Compound  Space group  System  Method  Atomic volume [Å³/atom]  experimental value
RbSnInBr2Cl4  C2  -  r²SCAN  35  -
15R-SiC  R3m  at 5 GPa  GFN1-xTB (tight binding)  11  SiC (P3m1) at ambient pressure: volume = 10.33 Å³/atom (diffraction)
RuFe2Nb9  C2/m  +1% biaxial strain in the (001) plane  SevenNet-0 (machine-learned potential)  17  -
Ga2SeTeS  Cc  -  GGA-PBEsol  25  -
AlAgSe2O8  C2/m  -  GAM  14  -
ordered AlP0.5As0.5  R-3m  +2.4% biaxial strain in the (0001) plane  HSE  17  -
MgSiO3  P21/m  -  LDA  11  MgSiO3 (Pbca): volume = 10.39 Å³/atom (diffraction)
Pd2NiPt6Co3  P-1  -  r²SCAN  14  -
BaZn2O3  Immm  -  WC  13  -
pyrite-type CdO2  -  -3.6% biaxial strain in the (110) plane  vdW-DF-C09  12  -
ordered Ga0.5Al0.5N  P3m1  -  rSCAN  11  -
GeSi2  P-3m1  +1.5% biaxial strain in the (0001) plane  Tersoff (force field)  21  -
Au6PdCd  I4/mmm  at 6 GPa  r2SCAN+SOC  17  -
MgS  F-43m  -  GGA-PBEsol  23  MgS (Fm-3m): volume = 17.61 Å³/atom (diffraction)
AlCuIrTi  F-43m  -  r2SCAN+rVV10  14  -
AgAu2Nb  P4/mmm  -  r2SCAN+SOC  17  -
SnGa2In  Fm-3m  -  LAK  25  -
Pb2Ta2CGe3  Pmm2  -  HSE  25  -
PtAuBi3  P21/m  -  optB86b-vdW  26  -
Zn2NiFe  P4/mmm  -  BLYP  13  -
Pd2Nb3  I4/mmm  -  HSEsol  16  -
SnPb2MgS4  P2/m  -  r²SCAN  24  -
ZrSr6O8  Fm-3m  -  r²SCAN  17  -
L11 CuPt  -  -  HSE  14  -
SnPbScI7  Cm  -  rev-vdW-DF2  40  -
Ru2W3Ta2  R-3m  -  LDA  15  -
B6P  R-3m  -  PET-MAD-S 1.6 (machine-learned potential)  9  -
Mg5Sr  P6/mmm  -  MACE-MPA-0 (machine-learned potential)  28  -
LaIr  R-3m  -  PET-OMat-S (machine-learned potential)  31  -
ordered AgBa0.5Sr0.5Sb  P-4m2  -  SCAN  33  -
Pd5Zn  Cmmm  -  HSE  15  -
MgCd5Te6  C222  -  r²SCAN  35  -